Task: estimate the revPBE result for PrFe4P12 (Im-3).
Answer: aggregate shear modulus 114 GPa, Young's modulus (isotropic average) 274 GPa, Poisson's ratio of a randomly oriented polycrystal 0.196, C11 310 GPa, C12 70.3 GPa and C13 70.3 GPa

In experiments on ZnAl2O4 (Fd-3m), the shear modulus is 95.1 GPa (gahnite, Voigt-Reuss-Hill average, Brillouin scattering), the Young's modulus is 230 GPa (ceramic), the C11 is 295 GPa (spinel, single crystal, 298 K, Brillouin scattering) and the C12 is 163 GPa (spinel, single crystal, 298 K, Brillouin scattering).
Q: What does r2SCANh give for gahnite (ZnAl2O4)?
A: The aggregate shear modulus is 113 GPa, the Young's modulus (isotropic average) is 288 GPa, the Poisson's ratio of a randomly oriented polycrystal is 0.280, the C11 is 313 GPa, the C12 is 171 GPa and the C13 is 171 GPa.

Task: estimate the rev-vdW-DF2 result for Ba1 Cr1 O4 (Pnma, no. 62).
Answer: aggregate shear modulus 12.6 GPa, Young's modulus (isotropic average) 35.0 GPa, Poisson's ratio of a randomly oriented polycrystal 0.392, C11 90.4 GPa, C12 48.3 GPa and C13 38.2 GPa

Task: estimate the vdW-DF2 result for PrAlO3 (R-3c).
Answer: aggregate shear modulus 111 GPa, Young's modulus (isotropic average) 274 GPa, Poisson's ratio of a randomly oriented polycrystal 0.237, C11 330 GPa, C12 109 GPa and C13 78.4 GPa

Experiment gives InP (F-43m) a shear modulus of 33 GPa, a Young's modulus of 89 GPa, a Poisson's ratio of 0.292 (isotropic average of measured elastic constants), a C11 of 102.2 GPa (zinc blende, 300 K) and a C12 of 56.1 GPa (zincblende, 300 K).
Q: What does MS2 give for ZB InP?
A: The aggregate shear modulus is 32.5 GPa, the Young's modulus (isotropic average) is 84.1 GPa, the Poisson's ratio of a randomly oriented polycrystal is 0.293, the C11 is 96.1 GPa, the C12 is 53.3 GPa and the C13 is 53.3 GPa.

When TiNiSn (F-43m) is measured, the shear modulus is 67.5 GPa (half-Heusler, isotropic polycrystal, printed as c44, RUS), the Young's modulus is 171.6 GPa (half-Heusler, polycrystal, RUS) and the Poisson's ratio is 0.271 (half-Heusler, polycrystal, RUS).
Task: estimate the r2SCANh result for half-Heusler TiNiSn (F-43m, no. 216).
Answer: aggregate shear modulus 79.8 GPa, Young's modulus (isotropic average) 202 GPa, Poisson's ratio of a randomly oriented polycrystal 0.265, C11 256 GPa, C12 86.2 GPa and C13 86.2 GPa

Experimentally, CaMgSi2O6 (C2/c) has a shear modulus of 67 GPa (clinopyroxene, 298 K) and a Young's modulus of 170 GPa (diopside, sintered bioceramic).
Q: What does r2SCAN give for diopside (CaMgSi2O6) (C2/c)?
A: The aggregate shear modulus is 74.7 GPa, the Young's modulus (isotropic average) is 185 GPa, the C11 is 218 GPa, the C12 is 75.9 GPa, the C13 is 60.4 GPa and the C33 is 283 GPa.

Experiment gives Mg2SiO4 (Pnma) a shear modulus of 81 GPa (olivine, 298 K), a Young's modulus of 201 GPa (orthorhombic, polycrystal, 293 K, isotropic average from single-crystal data) and a Poisson's ratio of 0.239 (orthorhombic, 293 K, polycrystal average from single-crystal data).
Q: What does r2SCANh give for forsterite (Mg2SiO4) (Pnma, no. 62)?
A: The aggregate shear modulus is 85.7 GPa, the Young's modulus (isotropic average) is 212 GPa, the Poisson's ratio of a randomly oriented polycrystal is 0.237, the C11 is 210 GPa, the C12 is 74.9 GPa and the C13 is 70.6 GPa.

Measurements on F1 K1 (Fm-3m) find a shear modulus of 17 GPa (rocksalt), a Young's modulus of 41 GPa, a Poisson's ratio of 0.275 (NaCl structure, polycrystal, 298 K, Voigt-Reuss-Hill average of single-crystal constants, from single-crystal elastic constants), a C11 of 65.8 GPa (rock salt, single crystal) and a C12 of 14.27 GPa (single crystal, 298 K).
Task: estimate the HSE06+D3 result for F1 K1 (Fm-3m, no. 225).
Answer: aggregate shear modulus 19.4 GPa, Young's modulus (isotropic average) 49.7 GPa, Poisson's ratio of a randomly oriented polycrystal 0.278, C11 83.9 GPa, C12 13.9 GPa and C13 13.9 GPa

As measured, ZnFe2O4 (Fd-3m) has a shear modulus of 62.5 GPa (single crystal, Hill average of ultrasonic elastic constants of Watanabe et al.), a C11 of 250.5 GPa (ultrasonic phase comparison) and a C12 of 140.8 GPa (single crystal, ultrasonic).
Task: estimate the r2SCAN0 result for spinel ZnFe2O4.
Answer: aggregate shear modulus 84.4 GPa, Young's modulus (isotropic average) 222 GPa, Poisson's ratio of a randomly oriented polycrystal 0.316, C11 279 GPa, C12 162 GPa and C13 162 GPa

Task: estimate the PBE+U result for jamesonite (Pb4FeSb6S14) (remark: it relaxed far from the starting structure).
Answer: aggregate shear modulus 11.0 GPa, Young's modulus (isotropic average) 28.6 GPa, Poisson's ratio of a randomly oriented polycrystal 0.300, C11 44.6 GPa, C12 15.3 GPa and C13 21.7 GPa

Q: What does r2SCAN+rVV10 give for B1 SrSe?
A: The aggregate shear modulus is 30.9 GPa, the Young's modulus (isotropic average) is 76.0 GPa, the Poisson's ratio of a randomly oriented polycrystal is 0.229, the C11 is 111 GPa, the C12 is 14.8 GPa and the C13 is 14.8 GPa.

In experiments on FeS2 (Pa-3), the shear modulus is 132.5 GPa (pyrite), the Young's modulus is 299.9 GPa (pyrite), the Poisson's ratio is 0.137 (pyrite), the C11 is 366 GPa (pyrite) and the C12 is 31 GPa (pyrite, single crystal, 298 K).
Q: What does r2SCAN+D3 give for cubic FeS2?
A: The aggregate shear modulus is 151 GPa, the Young's modulus (isotropic average) is 346 GPa, the Poisson's ratio of a randomly oriented polycrystal is 0.145, the C11 is 426 GPa, the C12 is 30.6 GPa and the C13 is 30.6 GPa.

In experiments on MgSiO3 (R-3), the shear modulus is 132 GPa (ilmenite structure, 298 K, isotropic average), the Poisson's ratio is 0.24 (akimotoite), the C11 is 472 GPa (ilmenite structure, 298 K), the C12 is 168 GPa (ilmenite, single crystal) and the C13 is 70 GPa (ilmenite, single crystal). In experiments on MgSiO3 (phase not stated), the Young's modulus is 90 GPa (ceramic).
Q: What does revPBE+D3 give for akimotoite (MgSiO3) (R-3, no. 148)?
A: The aggregate shear modulus is 127 GPa, the Young's modulus (isotropic average) is 315 GPa, the Poisson's ratio of a randomly oriented polycrystal is 0.237, the C11 is 435 GPa, the C12 is 142 GPa and the C13 is 78.2 GPa.

Experimentally, LiNbO3 (R3c) has a shear modulus of 68 GPa, a Young's modulus of 170 GPa, a Poisson's ratio of 0.258 (trigonal, single crystal, 293 K, Hill average of single-crystal constants, adiabatic, resonance), a C11 of 192 GPa (trigonal ferroelectric, point group 3m, single crystal, 298 K, impedance spectroscopy resonance), a C12 of 55 GPa (single crystal, 298 K) and a C13 of 75 GPa (single crystal).
Task: estimate the optB86b-vdW result for ferroelectric LiNbO3.
Answer: aggregate shear modulus 65.8 GPa, Young's modulus (isotropic average) 166 GPa, Poisson's ratio of a randomly oriented polycrystal 0.260, C11 202 GPa, C12 62.7 GPa and C13 69.4 GPa

As measured, Ca3 Cr2 O12 Si3 (Ia-3d) has a shear modulus of 92 GPa (uvarovite, garnet, single crystal, 298 K), a C11 of 304 GPa (uvarovite, garnet, single crystal, 298 K) and a C12 of 91 GPa (uvarovite, garnet, single crystal, 298 K).
Q: What does r2SCAN+D3 give for Ca3 Cr2 O12 Si3 (Ia-3d, no. 230)?
A: The aggregate shear modulus is 97.2 GPa, the Young's modulus (isotropic average) is 244 GPa, the Poisson's ratio of a randomly oriented polycrystal is 0.254, the C11 is 318 GPa, the C12 is 89.4 GPa and the C13 is 89.4 GPa.

As measured, ErVO4 (I41/amd) has a C11 of 256.6 GPa (Brillouin scattering), a C12 of 53 GPa (Brillouin scattering) and a C13 of 79 GPa (Brillouin scattering).
Task: estimate the RPBE result for zircon ErVO4.
Answer: aggregate shear modulus 48.6 GPa, Young's modulus (isotropic average) 129 GPa, Poisson's ratio of a randomly oriented polycrystal 0.321, C11 210 GPa, C12 41.6 GPa and C13 79.4 GPa

Measurements on ZnSb (Pbca) find a shear modulus of 30.6 GPa (polycrystal, 295 K, from ultrasonic speeds and density), a Young's modulus of 80.6 GPa (single crystal, 300 K, Hill average of ultrasonic elastic constants) and a Poisson's ratio of 0.253 (single crystal, 300 K, Hill average of ultrasonic elastic constants).
Q: What does vdW-DF2 give for orthorhombic ZnSb (Pbca)?
A: The aggregate shear modulus is 12.0 GPa, the Young's modulus (isotropic average) is 31.7 GPa, the Poisson's ratio of a randomly oriented polycrystal is 0.322, the C11 is 37.7 GPa, the C12 is 25.8 GPa and the C13 is 25.8 GPa.

Experiment gives WSi2 (I4/mmm) a shear modulus of 204 GPa, a Young's modulus of 468 GPa, a Poisson's ratio of 0.15 (single crystal, ultrasonic pulse echo at room temperature), a C11 of 442.8 GPa, a C12 of 121.7 GPa and a C13 of 81 GPa.
Q: What does PBE+D3 give for α-WSi2?
A: The aggregate shear modulus is 206 GPa, the Young's modulus (isotropic average) is 478 GPa, the Poisson's ratio of a randomly oriented polycrystal is 0.162, the C11 is 448 GPa, the C12 is 128 GPa and the C13 is 100 GPa.

As measured, GaAsO4 (P3121) has a C11 of 59.32 GPa (single crystal, Brillouin spectroscopy) and a C12 of 21.1 GPa (single crystal, Brillouin spectroscopy).
Q: What does HSEsol give for α-quartz-type GaAsO4 (P3_121, no. 152)?
A: The aggregate shear modulus is 23.0 GPa, the Young's modulus (isotropic average) is 56.5 GPa, the Poisson's ratio of a randomly oriented polycrystal is 0.227, the C11 is 52.5 GPa, the C12 is 19.4 GPa and the C13 is 21.1 GPa.

Task: estimate the r2SCANh result for Al6 Ca4 O16 W1 (I-43m, no. 217).
Answer: aggregate shear modulus 37.7 GPa, Young's modulus (isotropic average) 99.2 GPa, Poisson's ratio of a randomly oriented polycrystal 0.317, C11 117 GPa, C12 77.2 GPa and C13 77.2 GPa

As measured, Ti2AlC (P63/mmc) has a shear modulus of 118 GPa, a Young's modulus of 277 GPa (MAX phase) and a Poisson's ratio of 0.19.
Q: What does r2SCAN give for H-phase Ti2AlC?
A: The aggregate shear modulus is 123 GPa, the Young's modulus (isotropic average) is 289 GPa, the Poisson's ratio of a randomly oriented polycrystal is 0.172, the C11 is 325 GPa, the C12 is 65.7 GPa and the C13 is 62.1 GPa.

Experiment gives EuF2 (Fm-3m) a shear modulus of 30.81 GPa (fluorite, 300 K, Hill average, ultrasonic pulse), a Poisson's ratio of 0.294 (fluorite, 300 K, Hill average, ultrasonic pulse), a C11 of 107.4 GPa (fluorite, single crystal, 300 K, ultrasonic) and a C12 of 50.1 GPa (fluorite, single crystal, 77 K, ultrasonic).
Q: What does AM05 give for EuF2 (Fm-3m)?
A: The aggregate shear modulus is 30.7 GPa, the Young's modulus (isotropic average) is 80.3 GPa, the Poisson's ratio of a randomly oriented polycrystal is 0.309, the C11 is 115 GPa, the C12 is 47.6 GPa and the C13 is 47.6 GPa.

In the lab, Ca3Al2Si3O12 (Ia-3d) shows a shear modulus of 104 GPa (garnet), a Poisson's ratio of 0.24 (grossular, isotropic mean value for mineral), a C11 of 318.9 GPa (grossular garnet, single crystal, 300 K) and a C12 of 91 GPa (295 K, Brillouin scattering).
Task: estimate the r2SCAN+rVV10 result for grossular (Ca3Al2Si3O12).
Answer: aggregate shear modulus 110 GPa, Young's modulus (isotropic average) 274 GPa, Poisson's ratio of a randomly oriented polycrystal 0.239, C11 333 GPa, C12 95.8 GPa and C13 95.8 GPa

Task: estimate the optB86b-vdW result for Be4Si2O7(OH)2 (Cmc21).
Answer: aggregate shear modulus 75.0 GPa, Young's modulus (isotropic average) 167 GPa, Poisson's ratio of a randomly oriented polycrystal 0.112, C11 205 GPa, C12 8.0 GPa and C13 22.8 GPa

Measurements on NaCl (Fm-3m) find a shear modulus of 14.9 GPa (halite, isotropic polycrystal average), a Young's modulus of 39.96 GPa, a Poisson's ratio of 0.252 (halite), a C11 of 48.5 GPa (rocksalt) and a C12 of 12.3 GPa (rock-salt, single crystal, 293 K).
Q: What does HSE06+D3 give for rock-salt NaCl (Fm-3m, no. 225)?
A: The aggregate shear modulus is 18.4 GPa, the Young's modulus (isotropic average) is 45.9 GPa, the Poisson's ratio of a randomly oriented polycrystal is 0.247, the C11 is 68.5 GPa, the C12 is 11.1 GPa and the C13 is 11.1 GPa.

Q: What does r2SCAN0 give for rock-salt YSb (Fm-3m)?
A: The aggregate shear modulus is 44.8 GPa, the Young's modulus (isotropic average) is 110 GPa, the Poisson's ratio of a randomly oriented polycrystal is 0.225, the C11 is 158 GPa, the C12 is 20.8 GPa and the C13 is 20.8 GPa.

Experimentally, Nb2AlC (P63/mmc) has a shear modulus of 117 GPa (polycrystal, ultrasonic speeds of sound), a Young's modulus of 294 GPa (ceramic) and a Poisson's ratio of 0.21 (polycrystal, ultrasonic speeds of sound).
Q: What does PBE give for 211 MAX phase Nb2AlC?
A: The aggregate shear modulus is 115 GPa, the Young's modulus (isotropic average) is 284 GPa, the Poisson's ratio of a randomly oriented polycrystal is 0.228, the C11 is 313 GPa, the C12 is 90.7 GPa and the C13 is 117 GPa.

Q: What does PBE give for tetragonal NaBH4 (P4_2/nmc, no. 137)?
A: The aggregate shear modulus is 9.64 GPa, the Young's modulus (isotropic average) is 24.8 GPa and the Poisson's ratio of a randomly oriented polycrystal is 0.284.

In experiments on CoSi (P213), the C11 is 345.3 GPa (single crystal, 300 K) and the C12 is 133.2 GPa (single crystal, 6.5 K, sound velocities).
Q: What does r2SCAN give for B20 CoSi (P2_13, no. 198)?
A: The aggregate shear modulus is 133 GPa, the Young's modulus (isotropic average) is 337 GPa, the Poisson's ratio of a randomly oriented polycrystal is 0.272, the C11 is 418 GPa, the C12 is 161 GPa and the C13 is 161 GPa.

As measured, SrCl2 (Fm-3m) has a shear modulus of 14.41 GPa (fluorite, 298 K, Hill average of single-crystal constants, Brillouin scattering elastic constants), a Poisson's ratio of 0.313 (fluorite, 300 K, Hill average of single-crystal constants, pulse ultrasonic elastic constants), a C11 of 70.2 GPa and a C12 of 16 GPa (fluorite, single crystal, 300 K, ultrasonic).
Task: estimate the LAK result for fluorite-type SrCl2.
Answer: aggregate shear modulus 16.3 GPa, Young's modulus (isotropic average) 43.3 GPa, Poisson's ratio of a randomly oriented polycrystal 0.329, C11 79.6 GPa, C12 23.4 GPa and C13 23.4 GPa

Measurements on BaClF (P4/nmm) find a C11 of 71.9 GPa (sound velocities), a C13 of 31.9 GPa (sound velocities) and a C33 of 65.6 GPa (sound velocities).
Q: What does r2SCAN give for matlockite-type BaClF (P4/nmm, no. 129)?
A: The aggregate shear modulus is 20.9 GPa, the Young's modulus (isotropic average) is 54.4 GPa, the Poisson's ratio of a randomly oriented polycrystal is 0.304, the C11 is 76.9 GPa, the C13 is 36.6 GPa and the C33 is 64.3 GPa.